| Formula | Space group | System | measured | Functional | Result |
|---|---|---|---|---|---|
| WSSe | No. 164 | -2.4% [1-100] uniaxial strain | - | PBE+D3(BJ) | lattice constant a 3.160 Å; lattice constant c 12.50 Å; density 8.930 g/cm³; mean distance to the nearest neighbour 2.434 Å; shortest distance from S to its first shell of neighbours 2.395 Å; longest distance from S to its first shell of neighbours 2.412 Å |
| CoFe | No. 8 | - | CoFe (wairauite, Pm-3m): density = 8.23 g/cm³ (calculated from X-ray cell) | PBEsol | lattice constant a 8.852 Å; lattice constant b 2.787 Å; lattice constant c 5.592 Å; density 8.735 g/cm³; mean distance to the nearest neighbour 2.409 Å; β of the conventional cell 108.4 ° |
| Bi2FeAlO6 | C2/m | at 4 GPa | - | PBEsol | lattice constant a 5.409 Å; lattice constant b 5.275 Å; lattice constant c 7.546 Å; density 9.205 g/cm³; mean distance to the nearest neighbour 1.959 Å; shortest distance from Al to its first shell of neighbours 1.866 Å |
| Sr3MgPtO6 | R-3c | -0.8% uniaxial strain along [1-100] | unstrained Sr3MgPtO6 (K4CdCl6 type, R-3c): a = 9.648, c = 11.117 Å (powder, X-ray Rietveld refinement) | PBE | lattice constant a 9.678 Å; lattice constant c 11.25 Å; density 6.281 g/cm³; mean distance to the nearest neighbour 2.180 Å; shortest distance from Sr to its first shell of neighbours 2.479 Å; longest distance from Sr to its first shell of neighbours 2.756 Å |
| SrPbZr2O6 | No. 25 | +0.8% (010) biaxial strain | - | PBE | lattice constant a 4.180 Å; lattice constant b 8.285 Å; lattice constant c 4.298 Å; density 6.396 g/cm³; mean distance to the nearest neighbour 2.155 Å; shortest distance from O to its first shell of neighbours 1.984 Å |
| LaMnSi2 | Cmcm | - | a = 4.191, b = 17.68, c = 4.073 Å (293 K, diffraction, on the paper's own axes) | PBEsol | lattice constant a 4.107 Å; lattice constant b 17.52 Å; lattice constant c 3.992 Å; density 5.782 g/cm³; mean distance to the nearest neighbour 2.538 Å; shortest distance from Mn to its first shell of neighbours 2.342 Å |
| Zr3N2O3 | No. 63 | - | - | PBEsol | lattice constant a 4.031 Å; lattice constant b 10.59 Å; lattice constant c 10.58 Å; density 5.144 g/cm³; mean distance to the nearest neighbour 2.096 Å; shortest distance from Zr to its first shell of neighbours 2.075 Å |
| HfO2 | Pca21 | - | HfO2 (phase not stated): density = 10.2 g/cm³ | r²SCAN | lattice constant a 5.222 Å; lattice constant b 5.008 Å; lattice constant c 5.037 Å; density 10.61 g/cm³; mean distance to the nearest neighbour 2.053 Å; shortest distance from O to its first shell of neighbours 2.025 Å |
| Pb6SeS5 | C2/m | +1.5% biaxial strain in the (010) plane | - | PBE | lattice constant a 7.512 Å; lattice constant b 12.69 Å; lattice constant c 7.513 Å; density 7.295 g/cm³; mean distance to the nearest neighbour 3.011 Å; shortest distance from S to its first shell of neighbours 2.998 Å |
| W2MoO9 | Cmmm | +1% biaxial strain in the (001) plane | - | PBE | lattice constant a 7.534 Å; lattice constant b 13.02 Å; lattice constant c 3.825 Å; density 5.378 g/cm³; mean distance to the nearest neighbour 1.921 Å; shortest distance from Mo to its first shell of neighbours 1.912 Å |
| NbW2MoS8 | No. 156 | -1% (0001) biaxial strain | - | PBE+D3(BJ) | lattice constant a 3.155 Å; lattice constant c 24.11 Å; density 6.496 g/cm³; mean distance to the nearest neighbour 2.412 Å; shortest distance from Mo to its first shell of neighbours 2.400 Å; longest distance from Mo to its first shell of neighbours 2.400 Å |
| Ti2IrPdSi4 | No. 6 | +1.5% (001) biaxial strain | - | r²SCAN | lattice constant a 4.847 Å; lattice constant b 3.955 Å; lattice constant c 6.214 Å; density 7.183 g/cm³; mean distance to the nearest neighbour 2.470 Å; shortest distance from Si to its first shell of neighbours 2.416 Å |
| Ta2VC3 | No. 139 | +1.5% (001) biaxial strain | - | r²SCAN | lattice constant a 3.145 Å; lattice constant c 13.14 Å; density 11.47 g/cm³; mean distance to the nearest neighbour 2.135 Å; shortest distance from C to its first shell of neighbours 2.109 Å; longest distance from C to its first shell of neighbours 2.300 Å |
| Ru2NiAl3 | No. 47 | - | - | PBE | lattice constant a 3.033 Å; lattice constant b 4.150 Å; lattice constant c 12.48 Å; density 7.223 g/cm³; mean distance to the nearest neighbour 2.541 Å; shortest distance from Ru to its first shell of neighbours 2.506 Å |
| K2S | No. 194 | - | K2S (C1 (antifluorite), Fm-3m): density = 1.805 g/cm³ | LDA | lattice constant a 5.125 Å; lattice constant c 6.781 Å; density 2.373 g/cm³; mean distance to the nearest neighbour 3.103 Å |
| BaCaTi2O6 | P4/mmm | -1% uniaxial strain along [110] | - | r²SCAN | lattice constant a 3.916 Å; lattice constant c 7.867 Å; density 5.082 g/cm³; mean distance to the nearest neighbour 2.102 Å; shortest distance from Ba to its first shell of neighbours 2.752 Å; longest distance from Ba to its first shell of neighbours 2.853 Å |
| hexagonal CsMgCl3 | No. 194 | +0.5% (0001) biaxial strain | unstrained CsMgCl3 (P63/mmc): a = 7.26, c = 6.18 Å (single crystal, single-crystal X-ray diffraction); unstrained CsMgCl3 (hexagonal, CsNiCl3 type, P63/mmc): density = 3.09 g/cm³ (single crystal, X-ray density) | PBE | lattice constant a 7.484 Å; lattice constant c 6.254 Å; density 2.885 g/cm³; mean distance to the nearest neighbour 2.765 Å; shortest distance from Mg to its first shell of neighbours 2.519 Å; longest distance from Mg to its first shell of neighbours 2.519 Å |
| Sr2HfRuO6 | No. 12 | - | - | PBEsol | lattice constant a 9.748 Å; lattice constant b 5.626 Å; lattice constant c 5.672 Å; density 7.215 g/cm³; mean distance to the nearest neighbour 2.097 Å; β of the conventional cell 125.4 ° |
| hexagonal PrH3O3 | - | - | a = 6.48, c = 3.77 Å (Y(OH)3 type), density = 4.69 g/cm³ | PBE | lattice constant a 6.536 Å; lattice constant c 3.738 Å; density 4.609 g/cm³; mean distance to the nearest neighbour 1.197 Å |
| orthorhombic BaF2 | Pnma | - | density = 5.409 g/cm³ (orthorhombic) | PBE | lattice constant a 6.791 Å; lattice constant b 4.109 Å; lattice constant c 7.987 Å; density 5.225 g/cm³; mean distance to the nearest neighbour 2.647 Å |
| Pb2CuB2O6 | No. 166 | under 12 GPa | Pb2CuB2O6 (P21/c) at ambient pressure: density = 7.172 g/cm³ (X-ray density) | PBE | lattice constant a 5.171 Å; lattice constant c 15.46 Å; density 8.287 g/cm³; mean distance to the nearest neighbour 1.668 Å; mean distance from the Pb site to its 16 nearest neighbours 2.864 Å |
| ZnGePAs | No. 160 | under 2 GPa | - | PBE+D3(BJ) | lattice constant a 3.894 Å; lattice constant c 18.94 Å; density 4.885 g/cm³; mean distance to the nearest neighbour 2.332 Å; mean distance from the Zn site to its 3 nearest neighbours 2.295 Å |
| orthorhombic PtSi | - | -1.5% (001) biaxial strain | PtSi (oP8, Pnma): a = 5.93 Å (on the paper's own axes); unstrained PtSi (MnP type, Pnma): density = 12.394 g/cm³ (X-ray density) | PBE | lattice constant a 5.572 Å; lattice constant b 3.581 Å; lattice constant c 6.066 Å; density 12.25 g/cm³; mean distance to the nearest neighbour 2.432 Å; shortest distance from Si to its first shell of neighbours 2.432 Å |
| ScTaB2 | No. 31 | +1.5% [010] uniaxial strain | - | PBEsol | lattice constant a 3.128 Å; lattice constant b 6.527 Å; lattice constant c 4.687 Å; density 8.590 g/cm³; mean distance to the nearest neighbour 2.143 Å; shortest distance from Ta to its first shell of neighbours 2.391 Å |